With DFT-PBE, we obtain for NbP (I41md) a lowest q = 0 optical phonon frequency ν_opt (minus sign if imaginary) of 179.6 cm-1.
Calculations on Zn2SSe (P3m1, trigonal) (-0.75% uniaxial strain parallel to [0001]) with Stillinger-Weber (force field) yield a mean atomic volume of 21 Å^3/atom.
Calculations on FeGe3SeSTe2 (Pm, monoclinic) with PET-OMat-S (machine-learned potential) (remark: not the ground state) yield a lowest q = 0 optical phonon frequency ν_opt (minus sign if imaginary) of 15.14 cm-1.
With SevenNet-l3i5+D3(BJ) (machine-learned potential), we obtain for ScAlO3 (R3) (R3 order with 71% unlike pairs) a mean atomic volume of 10 Å^3/atom. When ScAlO3 (Pnma) is measured, the volume is 9.30 Å³/atom (293 K, diffraction).
With vdW-DF-cx, we obtain for PNbC2 (P6_3mc, hexagonal) an electronic DOS in a window of about ±0.2 eV centered on the Fermi energy of 0.722 states/eV per atom.
With PBEsol+SOC, we obtain for Al3B5As8 (Cm, monoclinic) (+2% biaxial strain parallel to (010)) an electronic DOS in a window of about ±0.4 eV centered on the Fermi energy of 0.130 states/eV per atom.
With DFT-PBE, we obtain for Mn2ZnSe4 (Fd-3m, cubic) (+0.5% uniaxial strain parallel to [001]) a magnetic moment of 1.1 μB/atom.
With DFT (LDA), we obtain for ZrIn8 (I4/mmm) a mean atomic volume of 23 Å^3/atom.
Calculations on Sn3CdO4 (P4mm, tetragonal) with DFT-PBEsol (remark: doubtful: it includes the strain energy of another functional's geometry) yield an E_f of -1.1 eV/atom.
Calculations on NbTaCN (R-3m, rhombohedral) (ordered R-3m structure with 38% unlike-atom pairs) with DFT-PBEsol yield a density of 11.49 g/cc, a mean distance to the closest neighbouring atom of 2.182 Å, a lattice parameter a of 3.125 Å and a cell length c of 61.45 Å.
Calculations on LiC (P-6m2) with PET-OMat-S (machine-learned potential) yield an energy relative to the Immm phase of 1605 meV atom⁻¹.
With RPBE, we obtain for Sn2CuAg2Ni3 (Pm, monoclinic) (+1.5% biaxial strain parallel to (010)) an electronic DOS in a window of about ±0.2 eV centered on the Fermi energy of 0.495 states/eV per atom.
With revPBE, we obtain for Au2GaAl3 (Pmmm) (at 3 GPa) an electronic DOS in a window of about ±0.2 eV centered on the Fermi energy of 0.394 states/eV per atom.
With PET-OMat-S (machine-learned potential), we obtain for In5PAs2Sb2 (R3m, rhombohedral) a B0 of 43 GPa.
With GW (G0W0@PBE), we obtain for calcium tin oxide (R3m, rhombohedral) a calculated min. direct gap of 4.604 eV.
With PBE+U, we obtain for AlScCu2O4 (P-3m1, trigonal) an electron effective mass m* of 0.50 m₀.